Benchmark for C2H5Cl (P21/c)

### Volume
| source | value | notes |
|---|---|---|
| DFT (LDA) | 8.571 Å³/atom | calculated |
| rVV10 | 10.04 Å³/atom | calculated |
| r2SCAN+D4 | 10.33 Å³/atom | calculated |
| r2SCAN+D3(BJ) | 10.17 Å³/atom | calculated |
| r2SCAN+rVV10 | 9.99 Å³/atom | calculated |
| HSE06+D3(BJ) | 10.69 Å³/atom | calculated |
| experiment | 10.85 Å³/atom | 100 K, diffraction |
| experiment | 11.05 Å³/atom | 120 K, diffraction |